## GaN2Sc in P-3m1, #164
MACE-MPA-0 (machine-learned potential) results
formation energy: -0.96 eV per atom

## B2 titanium aluminide in Pm-3m, #221
DFT-PBEsol results
formation energy: -0.27 eV per atom
measured: TiAl (P4/mmm): formation enthalpy = -75 kJ/mol (298 K)

## La3O8 in P-62m, #189
LDA+U results
density of states within about 0.4 eV of the Fermi level: 1.282 states/eV per atom
elastic constant C11: 103.4 GPa
elastic constant C12: 113.3 GPa
elastic constant C13: 2.16 GPa
elastic constant C33: 214.0 GPa
elastic constant C44: 1.22 GPa

## GaB2As3 in P63mc, -1% biaxial strain in the (0001) plane
PET-OMat-S (machine-learned potential) results
energy relative to the unstrained cell: 2.097 meV/atom
mean in-plane stress, positive in tension: -2.026 GPa

## CeGa3Ir in I4mm, #107
DFT-PBEsol results
density of states within about 0.2 eV of the Fermi level: 1.072 states/eV per atom

## BiO8SbSc2 in Cmmm, #65
DFT (r2SCAN) results
formation energy: -2.39 eV per atom

## BiCsKMg2Sb in Aem2, #39, lattice parameters set to RbKMg2BiSb values
GW (G0W0 from r2SCAN) results
calculated smallest direct gap: 1.702 eV

## Co2NbPb in Fm-3m, #225, lattice parameters set to NbCo2Sn values
rMGGAC results
net magnetic moment: 0.75 μB per atom

## C6H8N8O8 in C2/m, #12, external pressure of 6 GPa
HSE06+D3 results
volume: 8.1 Å³ per atom
measured: C6H8N8O8 (C2/m) at ambient pressure: volume = 9.69 Å³/atom (294 K, diffraction)

## InGaSSe in Pmn21, -1% biaxial strain in the (001) plane
DFT (r2SCAN) results
hole mass (harmonic mean over directions): 0.656 m_e
energy relative to the unstrained cell: 1.113 meV/atom
mean in-plane stress, positive in tension: -0.619 GPa

## AlAs3Ga2 in I-4m2, #119, ε_biax = +2.4% in the (001) plane
DFT (r2SCAN) results
volume: 23.4 Å³ per atom

## Cr8InGa in P4/m
r2SCAN+SOC results
calculated band gap: 0.00 eV

## Sc5CuSe6S2 in R3m, -0.5% biaxial strain in the (0001) plane
hybrid DFT (HSE06) results
strain normal to the (0001) plane: 0.435 %

## Cs3In3As2 in R-3m
DFT (r2SCAN) results
calculated band gap: 0.00 eV

## layered perovskite Ca3O7Ti2, external pressure of 10 GPa
rigid-ion Morse (force field) results
volume: 11.3 Å³ per atom

## SrCaZnP2 in Cmc21, -1% biaxial strain in the (001) plane
hybrid DFT (HSE06) results
lattice constant a: 4.115 Å
lattice constant b: 16.05 Å
lattice constant c: 7.046 Å
density: 3.642 g/cm³
mean distance to the nearest neighbour: 2.660 Å
shortest distance from P to its first shell of neighbours: 2.435 Å

## Zr3TiO8 in P-43m, at 7.5 GPa
TM results
volume: 10.6 Å³ per atom

## LaMgNi2Sb2 in P-3m1, #164, lattice parameters set to MgLaNi2As2 values
hybrid DFT (HSE06) results
calculated band gap: 0.00 eV

## Ni5U in F-43m, #216, ε_biax = +2% in the (001) plane
MACE-MPA-0 (machine-learned potential) results
energy relative to the unstrained cell: 7.023 meV/atom
mean in-plane stress, positive in tension: 4.256 GPa

## As2LaNi in P4/nmm, #129
rMS-RPBEl results
volume: 20.3 Å³ per atom

## Ge3In2Te6 in R-3m, #166
r2SCAN+rVV10 results
density of states within about 0.4 eV of the Fermi level: 0.241 states/eV per atom

## SiSn in F-43m, #216
rMS-RPBEl results
volume: 27.7 Å³ per atom

## Al12Fe in Im-3, #204
DFT (r2SCAN) results
density of states within about 0.4 eV of the Fermi level: 0.321 states/eV per atom

## AlClS in R3m, #160, -0.8% strain applied along the [11-20] axis
HSE06+D3 results
mean transverse strain: 0.175 %